Simulation summary

compound	space group	functional	shear elastic modulus [GPa]	Young's modulus [GPa]	Poisson's ratio	D_calc [g/cm^3]	inverse volume compressibility [GPa]	universal anisotropy index A^U	experiment
AuRu2La3	P4/mmm	r²SCAN	17.8	49.8	0.40	9.48	83.5	3.1	-
Al2Ba3F12	Pnnm	r²SCAN	33.9	86.7	0.28	4.83	65.6	0.20	-
CaMn7O12	Im-3	r2SCAN+U	79.5	210	0.32	5.08	198	0.06	CaMn7O12 (rhombohedral quadruple perovskite, R-3): bulk modulus = 190 GPa (single crystal, 300 K, high-pressure single-crystal XRD)
ZnPtMg2	Cmcm	r²SCAN	37.7	98.4	0.31	7.58	83.7	0.64	-
V4FeCoO12	P1	r2SCAN+U	28.2	73.6	0.31	3.49	62.3	0.21	-
C2H8MnN10	P2_1	r2SCAN+rVV10	9.0	23.9	0.33	1.82	22.4	0.63	-
ZnNi6Zr2	C2/m	r²SCAN	75.1	198	0.32	8.53	183	0.41	-
RuMnAs2	Pmn2_1	r²SCAN	62.2	159	0.28	8.08	116	0.92	-
CoNaCs2F6	C2/m	r2SCAN+U	16.6	43.6	0.31	4.52	39.2	0.41	-
Cr12Ga2Zn3S24	I-4m2	r²SCAN	43.6	112	0.28	3.85	86.1	0.19	-
Ba4NaSb3O12	Im-3m	r²SCAN	78.8	194	0.23	6.56	120	0.00	density = 6.65 g/cm³ (cubic)
AlAu3Sr2	Pmm2	r²SCAN	18.5	50.0	0.35	8.59	49.8	0.60	-
MgPd9Al2	P4/mmm	r²SCAN	45.9	126	0.37	9.73	166	2.7	-
MnZn2Te3	P3m1	r2SCAN+rVV10	19.3	51.1	0.32	5.42	48.4	0.72	-
C12H7CuN6O2	P2_1	r2SCAN+rVV10	6.8	18.0	0.32	1.73	15.9	3.2	-
ZrTl3Sb3S8	R-3m	r2SCAN+rVV10	26.4	66.2	0.25	5.58	43.6	0.93	-
ReLu2C2	Pnma	r²SCAN	91.8	226	0.23	12.1	141	0.25	-
FeCl3	P312	r2SCAN+U+rVV10	11.2	28.2	0.26	2.91	17.6	3.4	FeCl3 (R-3): density = 2.898 g/cm³ (298 K)
NiLa2Ge3	P6/mmm	r²SCAN	60.0	146	0.22	6.90	85.8	0.10	-
La6AsS5	C2/m	r2SCAN+rVV10	44.4	113	0.28	5.70	84.2	2.0	-
ZnMnCr	Imm2	r²SCAN	60.9	150	0.23	6.70	93.1	3.5	-
NbTi3C2P2	P3m1	r²SCAN	140	342	0.22	5.21	205	0.34	-
VAl2MgO6	P1	r2SCAN+U	118	300	0.27	4.07	215	0.26	-
VThB4	Cmmm	r²SCAN	192	442	0.15	8.19	210	0.18	-